Simulation summary

Ba3Zr2O7 [#139]; hybrid DFT (HSE06); calculated E_g (direct) 4.86 eV
Zn3In2Te6 [#146]; hybrid DFT (HSE06); calculated E_g (direct) 1.58 eV; calculated energy gap including spin-orbit interaction 1.30 eV; ρ_calc 5.54 g/cm^3; formation energy with respect to competing phases 17 meV per atom
WS2 [#160]; HSE06+D3; calculated E_g (direct) 2.50 eV; ρ_calc 8.21 g/cm^3; formation energy with respect to competing phases -910 meV per atom; vs experimental value: smallest direct gap 2.06 eV (3R, 77 K, A exciton transition energy, exciton binding not added), density 7.73 g/cm³ (3R)
Ag2CuPTe4 [#121]; HSEsol; calculated E_g (direct) 0.29 eV; ρ_calc 6.09 g/cm^3
Pb3TiO5 [#129]; hybrid DFT (HSE06); calculated E_g (direct) 2.58 eV
Ag2CdGeTe2S2 [#5]; hybrid DFT (HSE06); calculated E_g (direct) 1.05 eV
ThGeO4 [I41/amd]; hybrid DFT (HSE06); calculated E_g (direct) 5.99 eV; calculated energy gap including spin-orbit interaction 5.73 eV
Mg3Ga2P4 [C2/c]; hybrid DFT (HSE06); calculated E_g (direct) 1.34 eV
LiHgVO4 [#113]; hybrid DFT (HSE06); calculated E_g (direct) 4.02 eV
SbF3 [#40]; hybrid DFT (HSE06); calculated E_g (direct) 6.11 eV; calculated energy gap including spin-orbit interaction 5.61 eV; vs experimental value: optical gap 4.3 eV (UV-vis-NIR absorption edge)
SrSn3Se4 [#6]; hybrid DFT (HSE06); calculated E_g (direct) 0.96 eV
ordered Hg0.5Zn0.5SnAs2 [#82]; hybrid DFT (HSE06); calculated E_g (direct) 0.09 eV
ordered Sr0.75Ca0.25S [#65]; DFT (r2SCAN); calculated E_g (direct) 2.87 eV
stannite Cu2CdGeTe4; hybrid DFT (HSE06); calculated E_g (direct) 0.74 eV
CdAl4As4S [#44]; hybrid DFT (HSE06); calculated E_g (direct) 2.47 eV
ceria (CeO2); hybrid DFT (HSE06); calculated E_g (direct) 3.67 eV; calculated energy gap including spin-orbit interaction 3.46 eV; vs experimental value: smallest direct gap 3.27 eV (cubic fluorite, powder, UV-vis absorption), band gap 3.2 eV (fluorite, single crystal, UV-visible absorption)